Simulation summary

According to PBE+D3(BJ), W$_{2}$S$_{3}$Te (Imm2, #44) (+1% [100] uniaxial strain, lateral dimensions fixed) has a calculated energy band gap of 0.45 eV. According to PBE, an isolated sheet of Cd$_{2}$SSe (remark: doubtful) has an EA of 4.53 eV. At the GFN1-xTB (tight binding) level, IrNi$_{7}$Si$_{8}$ (Cm, #8) (at 2 gigapascals) (remark: doubtful: it relaxed to a cell whose proportions differ from the given one's by over 8%) shows a mean atomic volume of 13.8 Å^3/atom. At the SCC-DFTB (tight binding) level, Si-XII (ε_[0001] = +0.5%, uniaxial) shows a lowest optical-branch frequency at the BZ center (negative for an imaginary mode) of 133.1 cm⁻¹. According to MACE-MPA-0 (machine-learned potential), Cs$_{6}$AuCuO$_{2}$ (P-6m2, #187) (under biaxial strain of +0.5% in the (0001) plane) has an E$_{strain}$ of 0.155 meV atom⁻¹ and a mean in-plane normal stress in the tension-positive convention of 0.128 GPa. According to GFN1-xTB (tight binding), NbWMo$_{2}$S$_{8}$ (P3m1, #156) ((0001) biaxial strain, ε$_{∥}$ = +2%, ε$_{⊥}$ = 0) has a DOS near E$_{F}$ (about ±0.4 eV) of 0.246 states/eV per atom, an E$_{strain}$ of 8.274 meV atom⁻¹ and a mean in-plane normal stress in the tension-positive convention of 3.616 GPa. At the r2SCAN level, inverse trirutile Cr$_{2}$WO$_{6}$ (ferromagnetic) (remark: doubtful: it includes the strain energy of another functional's geometry) shows a heat of formation of -2.40 eV atom⁻¹. At the WC level, WO$_{3}$ (P-42$_{1}$m, #113) shows a mean atomic volume of 14.0 Å^3/atom. When WO3 (P21/c) is measured, the volume is 13.22 Å³/atom (diffraction). According to PBE, Nb (Im-3m) has a mean atomic volume of 18.2 Å^3/atom. When Nb (Im-3m) is measured, the volume is 18.56 Å³/atom (diffraction). According to r2SCAN, SiGe$_{3}$O$_{8}$ (C2, #5) has a m$_{h}$* (harmonic average over directions) of 2.778 mₑ. At the LDA level, Ti$_{2}$CrS$_{2}$Se$_{4}$ (P3m1, #156) (remark: doubtful: it includes the strain energy of another functional's geometry) shows a heat of formation of -0.98 eV atom⁻¹. At the PBEsol level, rhombohedral BiFeO$_{3}$ (remark: doubtful) shows a calculated energy band gap of 0.98 eV. At the PBE level, HfGe$_{2}$SiO$_{8}$ (Pmm2, #25) shows an effective mass of electrons of 0.35 mₑ. At the PBE+U level, Mn2SO6 (P42/mnm) shows a heat of formation of -1.58 eV atom⁻¹. According to PBEsol, LiMgP (Pnma, #62) (remark: without LO-TO splitting) has a maximum zone-center phonon frequency (no LO-TO splitting) of 429 cm⁻¹. At the SevenNet-l3i5 (machine-learned potential) level, YScGaN$_{3}$ (P3m1, #156) shows a lowest optical-branch frequency at the BZ center (negative for an imaginary mode) of 92.20 cm⁻¹. At the PBEsol level, YBiIn$_{2}$O$_{6}$ (P-3m1, #164) (under biaxial strain of +1.5% in the (0001) plane) shows a cell parameter a of 3.726 angstrom, a cell length c of 12.29 angstrom, a crystal density of 7.009 g/cm^3, an avg. NN distance r$_{NN}$ of 2.157 angstrom, a smallest first-neighbour distance of indium of 2.080 angstrom and a maximum distance from In to its first-shell neighbors of 2.152 angstrom. According to r2SCAN, Pb$_{2}$BiTaO$_{6}$ (Fm-3m, #225) has a mean atomic volume of 15.4 Å^3/atom. At the PET-OMat-S (machine-learned potential) level, PbGe$_{2}$C$_{3}$ (P3m1, #156) (in the PbSi$_{2}$C$_{3}$ lattice) shows a lowest optical-branch frequency at the BZ center (negative for an imaginary mode) of 74.43 cm⁻¹. At the HSE06@PBE level, KTaO$_{3}$ (Pnma, #62) shows a calculated direct gap E$_{g}$,dir of 3.515 eV. In experiments on KTaO3 (Pm-3m), the smallest direct gap is 4.35 eV (single crystal, spectroscopic ellipsometry). According to PET-OMat-S+D3(BJ) (machine-learned potential), wurtzite CdTe (P63mc) (at 1 GPa) has a lowest optical-branch frequency at the BZ center (negative for an imaginary mode) of 20.29 cm⁻¹. At the PBEsol level, YInO3 (R32) shows a crystal density of 6.143 g/cm^3, an avg. NN distance r$_{NN}$ of 2.177 angstrom, a cell parameter a of 5.610 angstrom, a cell length c of 14.98 angstrom and a mean distance d$_{avg}$ of the 6 nearest atoms from the In site of 2.215 angstrom. At the PBEsol level, In$_{2}$Al$_{5}$N$_{7}$ (I-4m2, #119) shows an effective mass of electrons of 0.24 mₑ. At the LDA level, CaSnZr2O6 (P4/mmm) shows a calculated direct gap E$_{g}$,dir of 2.561 eV.